Simulation summary

1. monoclinic GeSi₂N₄ [Pm], neutral Ge monovacancy (site 2 of 2), 28-atom cell: PBE total spin moment ms of the cell 4 μ_B, max. atomic spin moment ms 0.715 μ_B
2. cubic LaScIr₄ [F4̄3m], neutral Sc monovacancy, 24-atom cell: PBEsol density of electronic states g(E) within roughly 0.4 eV on either side of the Fermi level 0.767 states/eV per atom
3. tetragonal PtAu [P4/mmm]: LDA (remark: doubtful) alloy formation energy referenced to the Fm3̄m phases of platinum and gold 74.60 meV per atom
4. rocksalt ScN (0 0 1), 13.6 Å film: PBE surface energy 1.18 J/m²
5. monoclinic MgTiO₃ (0 0 1) [C2/m], 19.1 Å film: r²SCAN surface energy 0.71 J/m²
6. trigonal MoSSe [P3̄m1], 2D form, 3 layers: r2SCAN+D3(BJ) cleavage energy Ecl 0.47 J/m²
7. RuIr [P-6m2]: PBEsol formation energy -0.02 eV/atom
8. triclinic TeSe₃O₁₂ [P1̄]: PBE density ρ 5.280 g/cm3, average nearest-neighbor distance 1.841 Å, lattice parameter along the a axis 4.912 Å, b lattice parameter 5.035 Å, c-axis length 7.076 Å, average distance d_avg from Te to the 6 nearest atoms 1.950 Å
9. hexagonal InGa₃N₄ [P6₃mc], neutral Ga-on-In antisite defect, 48-atom cell: r²SCAN average outward relaxation of the first-neighbor shell around the defect -0.154 Å, largest host-atom relaxation distance 0.155 Å
10. Ge₄H, 2D form: PBE IP 4.38 eV
11. orthorhombic Cu₂WS₂Se₂ [Fmm2]: PBE+D3(BJ) calculated min. direct gap 1.352 eV
12. orthorhombic AlGaPAs [Pmm2], neutral As monovacancy, 32-atom cell: RPBE (remark: doubtful: the moment doesn't fit the electron count, so bands are partly filled on this k-mesh) total spin moment ms of the cell 0.808 μ_B, max. atomic spin moment ms 0.047 μ_B
13. monoclinic SrLaPd₄As₄ [C2/m]: PBEsol calculated electronic band gap 0.00 eV
14. SnGeO4 [I41md], (110) surface, 9.2 Å film: PBEsol IP 8.06 eV
15. TiNb2MoN4 [P2/m], neutral Mo vacancy, 32-atom cell: PBEsol density of electronic states g(E) within roughly 0.4 eV on either side of the Fermi level 0.380 states/eV per atom
16. PtPdNi2Si4 [Pm], neutral Ni-on-Pd antisite, 32-atom cell: r2SCAN+rVV10 density of electronic states g(E) within roughly 0.4 eV on either side of the Fermi level 0.289 states/eV per atom
17. CuAu-ordered Ga2AsSb [P-4m2], Te substituting for Sb, 1 in 8: r²SCAN lattice parameter along the a axis 4.191 Å, c-axis length 5.932 Å, average of the 4 shortest interatomic distances from the doping site 2.722 Å, volumetric strain based on volume per atom 1.253 %
18. cubic CsRbO [F4̄3m]: PBEsol electron band mass 0.33 m₀
19. AgInS2 [Pna21], (110) surface, 10.6 Å film: PW91 IP 5.86 eV
20. Si5C [I-4m2], Ge substituting for Si (site 2 of 3), 1 in 45: WC density of electronic states g(E) within roughly 0.4 eV on either side of the Fermi level 0.105 states/eV per atom
21. monoclinic PtNiGeSi (1 0 0) [P2₁], 4.9 Å film: PET-OMat-S (machine-learned potential) surface energy 0.63 J/m²
22. trigonal CdZnS₂ [P3m1], neutral interstitial Li, 36-atom cell, from the pure elements: r²SCAN (remark: doubtful) E_f 0.35 eV
23. tetragonal CsAuI₃ perovskite [I4/mmm]: PBEsol density ρ 5.937 g/cm3, average nearest-neighbor distance 2.959 Å, lattice parameter along the a axis 8.162 Å, c-axis length 11.93 Å, average I nearest-neighbor distance 2.678 Å; vs observed: a = 8.285, c = 12.085 Å (tetragonal distorted perovskite, single crystal, 298 K, single-crystal X-ray diffraction)
24. AuCuSn2 [P-3m1], (10-10) surface, 7.3 Å film: PBEsol average nearest-neighbor distance 2.630 Å, slab thickness between the outermost nuclei 5.613 Å, shortest interatomic distance 2.612 Å
25. ZnSc2N2F2 [F-43m]: SevenNet-0 (machine-learned potential) atomic volume 13.8 Å3/atom
26. monoclinic HfWO₅ [Pm]: r²SCAN lattice parameter along the a axis 3.882 Å, b lattice parameter 3.780 Å, c-axis length 6.530 Å
27. tetragonal PdGa₅ [I4/mcm], Pb at the Ga position (2-fold site), 1 in 20: PBEsol density of electronic states g(E) within roughly 0.4 eV on either side of the Fermi level 0.262 states/eV per atom
28. monoclinic Ru₂CoCuAl₂ [P2/m]: PBE density of electronic states g(E) within roughly 0.4 eV on either side of the Fermi level 0.900 states/eV per atom, spin polarization near the Fermi level -24.20 %, max. atomic spin moment ms 1.158 μ_B
29. monoclinic Ga₄Se₃S [Cm], 2D form, 1 layer: PET-OMAD-S+D3(BJ) (machine-learned potential) cleavage energy Ecl 0.47 J/m²
30. hexagonal Ga₂SSe [P6̄m2]: r2SCAN+D3(BJ) bulk modulus K 33 GPa
31. monoclinic NbVO₅ (0 1 0) [Cm], 9.2 Å film: PBEsol surface energy 0.64 J/m²
32. 8H-SiC [P63mc], B substituting for C (site 3 of 4), 12.5% B: PBE (remark: doubtful) total spin moment ms of the cell 0.111 μ_B, max. atomic spin moment ms 0.022 μ_B